When NTi2ZnZr (#123) is calculated with DFT (r2SCAN), the ΔEf is -0.95 eV/atom. We ran DFT (r2SCAN) on Ni4In3Ga2 (C2/m) and found that its ΔEf is -0.20 eV/atom. We ran DFT (r2SCAN) on Ca2O8Rh3 (#12) and found that its ΔEf is -1.68 eV/atom. When Cr4IrV5 (#123) is calculated with DFT (r2SCAN), the ΔEf is -0.14 eV/atom. We ran DFT (r2SCAN) on AlMo2Ti3 (#123) and found that its ΔEf is -0.23 eV/atom. When Ru3Sc4Si (#123) is calculated with DFT (r2SCAN), the ΔEf is -0.65 eV/atom. We ran DFT (r2SCAN) on In3IrPdTi3 (#174) and found that its ΔEf is -0.54 eV/atom. We ran DFT (r2SCAN) on Ge2InNaO6 pyroxene and found that its ΔEf is -1.84 eV/atom. When Cr2CuMnO6 (#1) is calculated with r²SCAN+U, the ΔEf is -1.88 eV/atom. When CuFr2NbS4 (#70) is calculated with r²SCAN+rVV10, the ΔEf is -1.26 eV/atom. We ran r²SCAN+rVV10 on Cl6HgRbY (#163) and found that its ΔEf is -1.99 eV/atom. When C3OsSc3 (#63) is calculated with DFT (r2SCAN), the ΔEf is -0.57 eV/atom. When Cr4GaN2Sn (#187) is calculated with DFT (r2SCAN), the ΔEf is -0.33 eV/atom. We ran DFT (r2SCAN) on AlGa4 (#123) and found that its ΔEf is 0.09 eV/atom. We ran DFT (r2SCAN) on K3Mo2O7Br (P63/mmc) and found that its ΔEf is -2.20 eV/atom. When GaMg2Zn (#11) is calculated with DFT (r2SCAN), the ΔEf is -0.13 eV/atom. When MoO6ScSr2 (#12) is calculated with r²SCAN+U, the ΔEf is -3.12 eV/atom. When CrRbSe4Sn (#6) is calculated with r²SCAN+rVV10, the ΔEf is -0.87 eV/atom. We ran DFT (r2SCAN) on Ge2ReSc (#55) and found that its ΔEf is -0.51 eV/atom. We ran DFT (r2SCAN) on CrHf2Mn3 (#166) and found that its ΔEf is -0.14 eV/atom. When InPd5Sc2 (#55) is calculated with DFT (r2SCAN), the ΔEf is -0.86 eV/atom. When CoHfNiZn (#216) is calculated with DFT (r2SCAN), the ΔEf is -0.35 eV/atom. We ran DFT (r2SCAN) on InLa2Rh (#62) and found that its ΔEf is -0.74 eV/atom. When YMnTe3 (P21/m) is calculated with r²SCAN+rVV10, the ΔEf is -1.00 eV/atom. We ran DFT (r2SCAN) on As2CoHf2 (#194) and found that its ΔEf is -0.87 eV/atom. When GeLa4SnTe2 (#10) is calculated with r²SCAN+rVV10, the ΔEf is -1.45 eV/atom. We ran DFT (r2SCAN) on Ce2Na3NpS6 (#12) and found that its ΔEf is -2.04 eV/atom. When AcAg3F8 (#8) is calculated with DFT (r2SCAN), the ΔEf is -2.30 eV/atom. When Cr2EuNaO8 (#119) is calculated with DFT (r2SCAN), the ΔEf is -2.25 eV/atom. When NiZr2 (#62) is calculated with DFT (r2SCAN), the ΔEf is -0.27 eV/atom. Measurements on NiZr2 (I4/mcm) find a formation enthalpy of -112 kJ/mol (powder, calorimetry). We ran r²SCAN+rVV10 on Br6CsInK2 (#146) and found that its ΔEf is -1.58 eV/atom. We ran DFT (r2SCAN) on GdHS (#187) and found that its ΔEf is -1.74 eV/atom.